Calculated properties

When hexagonal MnPtGe (space group P-6m2) is calculated with r²SCAN, the unit cell dimension a is 4.271 Å and the unit-cell parameter c is 2.937 Å.
When Mo substituting for Ge in diamond-cubic Ge (space group Fd-3m) (1 in 54) is calculated with r²SCAN, the unit cell dimension a is 5.681 Å, the mean dopant–neighbour distance over the 4 closest atoms is 2.494 Å and the atomic volume change ΔΩ/Ω_0 is 0.396 %.
Measurements on PuOF (P4/nmm) find a = 4.05, c = 5.72 Å (PbFCl type). We ran PBEsol on tetragonal PuOF (space group P4/nmm) and found that its unit cell dimension a is 3.911 Å and its unit-cell parameter c is 5.638 Å.
We ran PBEsol on a substitutional N impurity at the C site in tetragonal Mn3GeC (space group I4/mcm) (1 in 8) (remark: doubtful) and found that its unit cell dimension a is 5.183 Å, its unit-cell parameter c is 7.895 Å, its mean dopant–neighbour distance over the 6 closest atoms is 1.912 Å and its atomic volume change ΔΩ/Ω_0 is -0.211 %.
As measured, WP2 (Cmc21) has a = 3.168, b = 11.165, c = 4.975 Å (295 K, X-ray diffraction, on the paper's own axes). When orthorhombic WP2 is calculated with r²SCAN, the unit cell dimension a is 3.183 Å, the b-axis lattice constant is 11.17 Å and the unit-cell parameter c is 4.990 Å.
When a substitutional C impurity at the Ge site (site 3 of 5) in orthorhombic SnGe5Si8 (space group Imm2) (1 in 10) is calculated with r²SCAN, the unit cell dimension a is 3.888 Å, the b-axis lattice constant is 3.906 Å, the unit-cell parameter c is 38.60 Å, the mean dopant–neighbour distance over the 4 closest atoms is 2.053 Å and the atomic volume change ΔΩ/Ω_0 is -4.452 %.
We ran r²SCAN on a substitutional Sn impurity at the Nb site in cubic TiNb2Mo (space group Fm-3m) (1 in 32) and found that its unit cell dimension a is 6.476 Å, its mean dopant–neighbour distance over the 8 closest atoms is 2.899 Å and its atomic volume change ΔΩ/Ω_0 is 0.433 %.
We ran PBEsol on a substitutional S impurity at the O site (site 1 of 9) in CaSiO3-walstromite (1 in 36) and found that its unit cell dimension a is 6.603 Å, its b-axis lattice constant is 6.780 Å, its unit-cell parameter c is 9.399 Å, its avg. dopant–NN distance is 2.028 Å and its atomic volume change ΔΩ/Ω_0 is 2.394 %.
When a substitutional Ni impurity at the Pt site (site 5 of 5) in tetragonal WPt12Cu3 (space group P4/mmm) (8.33% Ni) is calculated with PBEsol, the unit cell dimension a is 3.859 Å, the unit-cell parameter c is 15.21 Å, the mean dopant–neighbour distance over the 12 closest atoms is 2.667 Å and the atomic volume change ΔΩ/Ω_0 is -1.756 %.
When AuO (space group C2/c) is calculated with r²SCAN, the unit cell dimension a is 13.03 Å, the b-axis lattice constant is 3.833 Å, the unit-cell parameter c is 5.606 Å, the ρ is 11.04 g/cc, the mean nearest-neighbour (NN) spacing is 2.019 Å and the β (conventional cell) is 113.7 degrees.
When trigonal VHfTaC3 (space group P3m1) is calculated with r²SCAN, the unit cell dimension a is 3.143 Å and the unit-cell parameter c is 15.18 Å.
We ran r²SCAN on cubic Ti5Ni3 (space group Im-3m) and found that its unit cell dimension a is 6.074 Å, its ρ is 6.158 g/cc, its mean nearest-neighbour (NN) spacing is 2.630 Å and its average distance from Ni to its 8 nearest neighbors is 2.630 Å.
When a substitutional In impurity at the Sn site (site 2 of 2) in monoclinic SrCa3Sn4O12 (space group Pm) (1 in 8) is calculated with r²SCAN, the unit cell dimension a is 5.582 Å, the b-axis lattice constant is 7.969 Å, the unit-cell parameter c is 5.722 Å, the mean dopant–neighbour distance over the 6 closest atoms is 2.139 Å and the atomic volume change ΔΩ/Ω_0 is 0.910 %.
We ran r²SCAN on CdSn2As2 (space group R-3m) and found that its unit cell dimension a is 4.063 Å and its unit-cell parameter c is 25.90 Å.
We ran r2SCAN+D3(BJ) on a substitutional Si impurity at the Ga site (site 5 of 7) in trigonal Ga7AlTe4Se4 (space group P3m1) (1 in 21) and found that its unit cell dimension a is 3.916 Å, its unit-cell parameter c is 32.92 Å, its mean dopant–neighbour distance over the 4 closest atoms is 2.539 Å and its atomic volume change ΔΩ/Ω_0 is -0.711 %.
When Zn substituting for Ga in Nb2GaN (space group P63/mmc) (25% Zn) is calculated with PBEsol, the unit cell dimension a is 3.111 Å, the unit-cell parameter c is 13.28 Å, the mean dopant–neighbour distance over the 12 closest atoms is 2.965 Å and the atomic volume change ΔΩ/Ω_0 is -0.171 %.
We ran r2SCAN+rVV10 on Ni substituting for In (3-fold site) in In3Se4 (space group R-3m) (1 in 12) and found that its unit cell dimension a is 3.969 Å, its unit-cell parameter c is 37.88 Å, its mean dopant–neighbour distance over the 3 closest atoms is 2.482 Å and its atomic volume change ΔΩ/Ω_0 is -2.356 %.
We ran r²SCAN on rhombohedral ordered ZnS0.75Te0.25 (space group R3m) and found that its unit cell dimension a is 3.942 Å and its unit-cell parameter c is 77.34 Å.
When Cd substituting for Ru in Ru3Sn7 (space group Im-3m) (1 in 12) is calculated with r²SCAN, the unit cell dimension a is 9.456 Å, the mean dopant–neighbour distance over the 9 closest atoms is 2.980 Å and the atomic volume change ΔΩ/Ω_0 is 1.625 %.
We ran HSE06 on a substitutional vanadium impurity at the Sr site in monoclinic SrAl4O7 (space group C2/c) (1 in 4) and found that its unit cell dimension a is 12.91 Å, its b-axis lattice constant is 8.966 Å, its unit-cell parameter c is 5.494 Å, its mean dopant–neighbour distance over the 7 closest atoms is 2.568 Å and its atomic volume change ΔΩ/Ω_0 is -2.769 %.
When a substitutional H impurity at the O site in trigonal CaZrTeO6 (space group P312) (1 in 18) is calculated with HSE06, the unit cell dimension a is 5.413 Å, the unit-cell parameter c is 4.972 Å, the mean dopant–neighbour distance over the 2 closest atoms is 2.122 Å and the atomic volume change ΔΩ/Ω_0 is 1.283 %.
We ran r²SCAN on N substituting for P (next to 1 Al and 3 Ga) in GaAlP2 (space group P3m1) (1 in 18) and found that its unit cell dimension a is 3.814 Å, its unit-cell parameter c is 6.277 Å, its mean dopant–neighbour distance over the 4 closest atoms is 2.047 Å and its atomic volume change ΔΩ/Ω_0 is -3.009 %.
When orthorhombic WInO4 (space group Cmmm) is calculated with r²SCAN, the unit cell dimension a is 6.771 Å, the b-axis lattice constant is 7.001 Å, the unit-cell parameter c is 3.046 Å, the ρ is 8.340 g/cc, the mean nearest-neighbour (NN) spacing is 1.979 Å and the shortest interatomic distance d_min is 1.892 Å.
When a substitutional Nb impurity at the Sc site (next to 7 Ga) in orthorhombic Sc4PdGa3 (space group Pmm2) (1 in 16) is calculated with r²SCAN, the unit cell dimension a is 3.505 Å, the b-axis lattice constant is 4.175 Å, the unit-cell parameter c is 10.43 Å, the mean dopant–neighbour distance over the 7 closest atoms is 2.787 Å and the atomic volume change ΔΩ/Ω_0 is -1.244 %.
When a substitutional Br impurity at the Se site (site 3 of 4) in monoclinic MgZnSSe (space group Pm) (25% Br) is calculated with r²SCAN, the unit cell dimension a is 7.053 Å, the b-axis lattice constant is 4.074 Å, the unit-cell parameter c is 13.08 Å, the mean dopant–neighbour distance over the 4 closest atoms is 2.790 Å and the atomic volume change ΔΩ/Ω_0 is 3.511 %.
When monoclinic Hf8C4N3 (space group C2/m) is calculated with r²SCAN, the unit cell dimension a is 9.157 Å, the b-axis lattice constant is 9.179 Å and the unit-cell parameter c is 6.480 Å.
We ran r²SCAN on triclinic In6GaSb7 (space group P1) and found that its unit cell dimension a is 4.596 Å, its b-axis lattice constant is 10.27 Å and its unit-cell parameter c is 11.25 Å.
When a substitutional Fe impurity at the Pt site in tetragonal Pt2CuAl2 (space group P4/mbm) (1 in 12) is calculated with r²SCAN, the unit cell dimension a is 7.204 Å, the unit-cell parameter c is 2.811 Å, the mean dopant–neighbour distance over the 11 closest atoms is 2.584 Å and the atomic volume change ΔΩ/Ω_0 is -1.245 %.
We ran r²SCAN on tetragonal La2AuSb4 (space group P-4m2) and found that its unit cell dimension a is 4.504 Å and its unit-cell parameter c is 10.09 Å.
We ran r²SCAN on cubic Y3PbC (space group Pm-3m) and found that its unit cell dimension a is 4.908 Å, its ρ is 6.827 g/cc, its mean nearest-neighbour (NN) spacing is 2.657 Å and its average distance from Pb to its 12 nearest neighbors is 3.470 Å.
We ran r²SCAN on a substitutional Cr impurity at the Pd site in 1T-PdTe2 (1 in 9) and found that its unit cell dimension a is 4.061 Å, its unit-cell parameter c is 5.317 Å, its mean dopant–neighbour distance over the 6 closest atoms is 2.729 Å and its atomic volume change ΔΩ/Ω_0 is 1.256 %.
When a substitutional Bi impurity at the Cr site (site 2 of 2) in monoclinic RbCrCl3 (space group C2/c) (1 in 8) is calculated with HSE06 (remark: not the ground state), the unit cell dimension a is 12.49 Å, the b-axis lattice constant is 7.148 Å, the unit-cell parameter c is 13.50 Å, the mean dopant–neighbour distance over the 4 closest atoms is 2.742 Å and the atomic volume change ΔΩ/Ω_0 is 4.355 %.